Computed values

compound  space group  case  functional  remark  result  experiment
(1 1 0)-oriented C2 Ta1 V1 surface  P4/mmm  8.7 Å film  PBEsol  -  WF 3.93 eV  -
Mo1 N2 Ta1  P-3m1  -  PBEsol  -  density of states within about 0.4 eV of the Fermi energy 0.420 states/eV per atom  -
Al4 Co2 Ni1 Pt1  P4/mmm  -  PBEsol  without LO-TO splitting  highest phonon wavenumber at q = 0 (without LO–TO splitting) 388 cm^-1  -
face-centered cubic Ag  -  -  MACE-MPA-0 (machine-learned potential)  -  GH 26.23 GPa; Hill Young's modulus EH 71.14 GPa; elastic stiffness coefficient c11 100.3 GPa; elastic stiffness coefficient c12 73.50 GPa; elastic stiffness coefficient c44 40.98 GPa; Poisson's ratio from the Hill-averaged bulk and shear moduli 0.356  shear modulus = 29 GPa (polycrystal, cast block, average over directions, torsion), Young's modulus = 82.7 GPa (293 K, isotropic aggregate), C11 = 120 GPa (fcc, single crystal, 298 K), C12 = 89.7 GPa (fcc, single crystal, 298 K), C44 = 44 GPa (fcc, single crystal), Poisson's ratio = 0.367 (isotropic)
(1 1 0)-oriented Mo1 Ni1 Si1 surface  F-43m  9.8 Å film  BLYP  -  magnetization M 0.24 μ_B/atom  -
Ge2 N4 Si1  Pm  neutral germanium vacancy defect (Vac_Ge) (site 1 of 4), 42-atom cell  r2SCAN  -  net spin magnetic moment per cell 4 Bohr magnetons; maximum spin magnetic moment on a single atom 0.626 Bohr magnetons  -
(11-20)-oriented N2 Ti1 Zr1 surface  P-6m2  6.1 Å film  r2SCAN  -  surface energy γ 2.48 J/m²  -
1T-SnSSe  -  under +0.75% of biaxial strain in the (0001) plane  PBE+D3(BJ)  -  theoretical width of the largest electronic gap close to EF 0.690 eV; theoretical highest occupied to lowest unoccupied eigenvalue gap 0.690 eV  SnSSe (alloy, P-3m1): band gap = 1.59 eV (nanostructure, diffuse reflectance)
NaAlI4  Pnma  neutral I vacancy (site 1 of 3), 24-atom cell  PBEsol  doubtful  theoretical width of the largest electronic gap close to EF 1.233 eV  -
Si2CGe  P3m1  (11-20) surface, 6.8 Å film  LDA  -  IP 4.65 eV  -
(1 1 0)-oriented Ag1 W4 surface  I4/mmm  4.6 Å film  PBEsol  -  surface energy γ 2.44 J/m²  -
ferruccite (NaBF4)  Cmcm  -  PBEsol  -  theoretical width of the largest electronic gap close to EF 7.962 eV; theoretical highest occupied to lowest unoccupied eigenvalue gap 7.962 eV  -